Simulation summary

pyrite-type RhTe2 (001), 6.4 Å thick film by r2SCAN -> DOS near EF (about ±0.2 eV) 0.888 states/eV per atom
o-ZrRuP by PBEsol -> DOS near EF (about ±0.4 eV) 0.549 states/eV per atom
FeCo3PdNi3 (#115) by PET-OMat-S (machine-learned potential) -> volume 11.5 Å3/atom
NaLi3Ta4O12 (#155) by PBEsol (remark: doubtful: the cell and its end members may not have kept one structure) -> enthalpy of mixing ΔH_mix from the R-3c end members LiTaO3 and NaTaO3 11.56 meV atom⁻¹
W2MoReS8 (#25) by optB88-vdW -> DOS near EF (about ±0.4 eV) 0.234 states/eV per atom
Pt2Al3Ga (#224) by MACE-MPA-0 (machine-learned potential) -> arithmetic mean of the Voigt and Reuss shear moduli 30.52 GPa, Young's modulus (Voigt–Reuss–Hill average) 83.89 GPa, highest Γ-point phonon frequency of the simulation cell 286.7 cm⁻¹, enthalpy of mixing ΔH_mix from the Fm-3m end members PtGa2 and PtAl2 2.937 meV atom⁻¹, polycrystalline Poisson's ratio ν (Hill average) 0.374, longitudinal wave velocity of the polycrystalline aggregate 4.219 km s⁻¹
CuAlSi2N4 (#82), Pb incorporated on the Al sublattice, 1 out of 4 by MACE-MPA-0 (machine-learned potential) -> substitutional energy 5.26 eV
MnNiTe2 (#160), nanosheet, 1 monolayer by MACE-MPA-0 (machine-learned potential) (remark: doubtful: it includes the strain energy of another functional's geometry) -> ΔHf -0.20 eV/atom
CrSiTe3, nanosheet by PBEsol -> ionization energy 4.94 eV
zinc blende AlAs (110) (#216), 10.1 Å thick film by PBE -> surface energy σ 0.71 J/m²
Ti2CN (#166), Pb incorporated on the Ti sublattice (next to 6 C), Pb doping level: 6.25% by r2SCAN -> DOS near EF (about ±0.4 eV) 0.312 states/eV per atom
TaNb2W3C5 (#8) by PET-MAD-S 1.6 (machine-learned potential) -> ΔHf -0.31 eV/atom
Ta2Nb3Mo (#164) by PBE -> DOS near EF (about ±0.4 eV) 1.058 states/eV per atom
CuPt-ordered InGaAs2 (11-20) (#160), 8.3 Å thick film by PBEsol -> mean nearest-neighbor separation 2.496 Å, slab thickness d between the centres of the outermost atoms 7.069 Å, shortest interatomic distance 2.446 Å
SiGe2N4 (010) (#11), 7.6 Å thick film by PBE0@PBE -> electron affinity 4.22 eV
trigonal Te (P3121), neutral Te vacancy, 27-atom cell by PBE+D3 -> computed electronic gap between occupied and empty levels 0.000 eV
wurtzite BP (11-20), 9.5 Å thick film by LDA -> surface energy σ 2.01 J/m²
MgCuSn (#216) by r2SCAN -> lattice parameter a 6.176 Å [expt.: a = 6.262 Å (MgAgAs type)]
Hg4TeS3 (#215) by LDA -> volume 26.9 Å3/atom
AuCuSb (#25) by PET-OMat-S (machine-learned potential) -> arithmetic mean of the Voigt and Reuss shear moduli 15.10 GPa, Young's modulus (Voigt–Reuss–Hill average) 42.94 GPa
CoCu (11-20) (#187), 6.1 Å thick film by PBEsol -> total magnetic moment per atom 0.87 μB/atom
Si3Ge5 (#215) by PBE -> volume 22.5 Å3/atom
ScCuS2 (11-20) (#156), 3.7 Å thick film by PBE -> computed minimum direct energy gap 1.734 eV [expt.: bulk ScCuS2 (P3m1): smallest direct gap = 2.3 eV (optical absorption)]
TiSn2Se6 (C2/m), sheet, 1 layer by r2SCAN -> electron affinity 5.78 eV